DFT results

With GGA-PBE, we obtain for BaLa4InN4 (Cmmm) a formation energy of -1.00 eV per atom.

Calculations on zircon-type LuPO4 with r²SCAN yield a formation energy of -3.26 eV per atom. Measurements on it find a formation enthalpy of -1956 kJ/mol (powder, 298.15 K, oxide-melt solution calorimetry).

With r²SCAN, we obtain for UPt (Cmcm) a formation energy of -0.84 eV per atom.

With DFT-LDA, we obtain for PdY (#63) a formation energy of -0.92 eV per atom. Experimentally, PdY (phase not stated) has a formation enthalpy of -190 kJ/mol (298 K, high temperature calorimetry).

Calculations on Nd2P2SeS (#2) with r²SCAN yield a formation energy of -1.73 eV per atom.

Calculations on NiCuBe2 (Fm-3m) with GGA-PBE yield a formation energy of -0.27 eV per atom.

With r2SCAN+rVV10, we obtain for cubic CsSrCl3 (Pm-3m) a formation energy of -2.68 eV per atom.

Calculations on Al2SrSe4 (#66) with r2SCAN+rVV10 yield a formation energy of -1.47 eV per atom.

With r²SCAN, we obtain for ilmenite BiNaO3 (#148) a formation energy of -1.28 eV per atom.

With r²SCAN, we obtain for Os2Zr (#227) (spin polarization neglected) a formation energy of -0.37 eV per atom.

Calculations on Pb5Mg2O12 (C2/m) with r2SCAN+rVV10 yield a formation energy of -1.34 eV per atom.

Calculations on Cu3Au-type InLa3 with GGA-PBE yield a formation energy of -0.30 eV per atom.

With optB86b-vdW, we obtain for PbSbF9 (#15) a formation energy of -2.08 eV per atom.

Calculations on Ni3Mg4Si4 (#6) with r²SCAN yield a formation energy of -0.29 eV per atom.

Calculations on BiLiRb2 (#194) with HSE06+D3 yield a formation energy of -0.47 eV per atom.

Calculations on LuNaO2 (#186) with r²SCAN yield a formation energy of -3.01 eV per atom.

With r2SCAN+rVV10, we obtain for TaInHg2O6 (#148) a formation energy of -1.74 eV per atom.

Calculations on PbCuY (#216) with r²SCAN yield a formation energy of -0.53 eV per atom.

Calculations on sphalerite ZnTe with HSE06+D3 yield a formation energy of -0.53 eV per atom. Experiment gives ZnTe (F-43m) a formation enthalpy of -119.2 kJ/mol, or -0.6177 eV/atom (experimental value from handbooks).

With GGA-PBE, we obtain for Sn2Zr2C (#166) a formation energy of -0.60 eV per atom.

Calculations on Sn2Np (#65) with r²SCAN yield a formation energy of -0.43 eV per atom.

Calculations on NaAlH4 (I41/a) with r²SCAN yield a formation energy of -0.21 eV per atom. When NaAlH4 (I41/a) is measured, the formation enthalpy is -115.5 kJ/mol (298 K).

With r²SCAN, we obtain for Na2CaMg (P4mm) a formation energy of -0.01 eV per atom.

Calculations on TiSnF6 (P-1) with r2SCAN+rVV10 yield a formation energy of -3.24 eV per atom.